{"formula": "ordered In0.5Al0.5Te", "sg": "No. 166", "xc": "MACE-MPA-0 (machine-learned potential)", "lowest optical phonon at the zone centre (negative if imaginary) [cm⁻¹]": 43.10}
{"formula": "niobium selenide (Nb2Se)", "sg": "No. 129", "xc": "HISS", "density of states within about 0.4 eV of the Fermi level [states/eV per atom]": 0.440}
{"formula": "magnesium zinc oxide (Mg5ZnO6)", "sg": "No. 164", "case": "+2.25% biaxial strain in the (0001) plane, other dimensions held", "xc": "DFT-HSE06", "computed band gap [eV]": 5.05}
{"formula": "CGe2Pb2Si3", "sg": "No. 5", "xc": "DFT-HSE06", "volume [Å³/atom]": 21.7}
{"formula": "tantalum zirconium tungsten carbide (Ta2ZrWC2)", "sg": "No. 156", "xc": "MACE-MPA-0 (machine-learned potential)", "lowest optical phonon at the zone centre (negative if imaginary) [cm⁻¹]": 46.54}
{"formula": "AlGa3Sb4", "sg": "P-43m", "xc": "DFT-PBEsol", "highest zone-centre vibration of the computed cell [cm⁻¹]": 312.3, "energy of mixing from GaSb and AlSb in the F-43m structure [meV/atom]": 3.061}
{"formula": "InAl3SbAs3", "sg": "P3m1", "case": "+1.5% biaxial strain in the (10-10) plane", "xc": "DFT-HSE06", "computed band gap [eV]": 0.97}
{"formula": "PbGe9Si2", "sg": "No. 156", "xc": "DFT-r2SCAN", "energy of formation [eV/atom]": 0.11}
{"formula": "Mg2Al2Te4Se", "sg": "P-3m1", "case": "-1% uniaxial strain along [1-100]", "xc": "vdW-DF2", "volume [Å³/atom]": 31.2}
{"formula": "ScMn2Si2", "sg": "I4/mmm", "xc": "r2SCAN+rVV10", "volume [Å³/atom]": 14.6}
{"formula": "gold iridium oxide (AuIrO2)", "sg": "No. 194", "xc": "DFT-PBEsol", "volume [Å³/atom]": 13.0}
{"formula": "silver fluoride (AgF)", "sg": "No. 194", "case": "+2.4% biaxial strain in the (0001) plane", "xc": "DFT-HSE06", "remark": "doubtful: it relaxed to a cell whose proportions differ from the given one's by over 8%", "computed band gap [eV]": 1.63, "lab value": "unstrained AgF (Fm-3m): band gap 2.8 eV (4.8 K)"}
{"formula": "cobalt nickel boride (CoNiB2)", "sg": "No. 31", "xc": "DFT-r2SCAN", "volume [Å³/atom]": 7.7}
{"formula": "calcium copper platinum silicide (CaCuPtSi2)", "sg": "No. 119", "case": "+2.4% biaxial strain in the (001) plane, other dimensions held", "xc": "DFT-HSE06", "density of states within about 0.2 eV of the Fermi level [states/eV per atom]": 0.347, "energy relative to the unstrained cell [meV/atom]": 13.94, "mean in-plane stress, positive in tension [GPa]": 5.224}
{"formula": "ordered GaP0.25Sb0.75", "sg": "No. 8", "xc": "optB88-vdW", "density of states within about 0.2 eV of the Fermi level [states/eV per atom]": 0.038}
{"formula": "CuHf3N4", "sg": "Pm-3m", "xc": "DFT-r2SCAN", "energy of formation [eV/atom]": -1.43}